Computed values

Lu2GeMoO8 in I-4 | DFT-HSE06 | calculated minimum vertical band gap 4.078 eV
BAlAs₂ in Pmm2, -1.5% biaxial strain parallel to (001) | DD-RSH-CAM | calculated minimum vertical band gap 0.886 eV
Al₂In₂PAsSb₂ in Cm, -0.5% [100] uniaxial strain | HISS | calculated minimum vertical band gap 0.814 eV | strain energy E_s 0.238 meV/atom | uniaxial normal stress (compression negative) -0.554 GPa
lanthanum tungsten nitride (LaWN₃) in Pmc2₁, with the lattice vectors of YWN₃ | rev-vdW-DF2 | calculated minimum vertical band gap 1.768 eV [experiment: unstrained LaWN3 (R3c): smallest direct gap 2.2 eV (powder)]